Simulation summary

Crystal; Space group; Case; Theory; Remark; Result; lab value
4H-germanium; -; 8 GPa; PBEsol; -; V/N 20.7 Å^3/atom; Ge (Fd-3m) at ambient pressure: volume 22.63 Å³/atom (298 K, diffraction)
Ga3P2Sb; P3m1, #156; -; r²SCAN+rVV10; doubtful: it includes the strain energy of another functional's geometry; formation energy -0.31 eV/atom; -
magnesium sulphide; P63mc, #186; -2.25% biaxial strain parallel to (11-20), zero out-of-plane strain; HSE06; -; theoretical band-gap energy 4.75 eV; -
ordered MgGe0.5Si0.5O3; Cc, #9; (010) plane strained biaxially by -1.2%; SevenNet-0 (machine-learned potential); -; "energy relative to the unstrained structure 2.045 meV/atom; average in-plane stress (tensile positive) -2.528 GPa"; -